We ran r²SCAN on Al2TiO5 [Pnnm] (+2% biaxial strain in the (010) plane) and found that its average volume per atom is 12.0 Å^3/atom.

When Ag6Au2Sb [Immm, orthorhombic] is calculated with HSE06, the average volume per atom is 18.5 Å^3/atom.

We ran PET-OMAD-S (machine-learned potential) on Nb3O10V [P1, triclinic] ((001) in-plane biaxial strain of +0.8%) and found that its average volume per atom is 11.7 Å^3/atom.

We ran r²SCAN+D3(BJ) on C16H4Cl4N4 [P-1, triclinic] ((010) in-plane biaxial strain of -0.5%) and found that its average volume per atom is 12.5 Å^3/atom. Experimentally, unstrained C16H4Cl4N4 (P-1) has a volume of 12.89 Å³/atom (296 K, diffraction).

We ran r²SCAN+rVV10 on ordered Si0.5Ge0.5O2 [P-3m1, trigonal] and found that its average volume per atom is 10.0 Å^3/atom.

We ran r²SCAN on AlCZr3 [Pm-3m, cubic] and found that its average volume per atom is 18.5 Å^3/atom.

We ran r²SCAN on MgPtO3 [P6322] and found that its average volume per atom is 11.5 Å^3/atom.

We ran HSE06 on Cu2HgSc3 [P4/mmm, tetragonal] and found that its average volume per atom is 18.8 Å^3/atom.

When hcp Nb [P63/mmc] is calculated with PET-MAD-S 1.6 (machine-learned potential), the average volume per atom is 18.7 Å^3/atom. In the lab, Nb (Im-3m) shows a volume of 18.56 Å³/atom (diffraction).

We ran TM on Heusler AlRu2Ti [Fm-3m, cubic] and found that its average volume per atom is 13.8 Å^3/atom.

When MoPO5 [C2/c] (at 4 GPa) is calculated with MACE-MPA-0 (machine-learned potential), the average volume per atom is 12.2 Å^3/atom. Experimentally, MoPO5 (Cc) at ambient pressure has a volume of 12.23 Å³/atom (300 K, diffraction).

When Cu6TaVTe8 [P-4m2] is calculated with PBEsol, the average volume per atom is 24.8 Å^3/atom.